NaAu(IO3)4 (P21/c): theory against experiment

Volume. Calculations give 15.26 Å³/atom with r2SCAN. Experiment gives 15.13 Å³/atom (293 K, diffraction).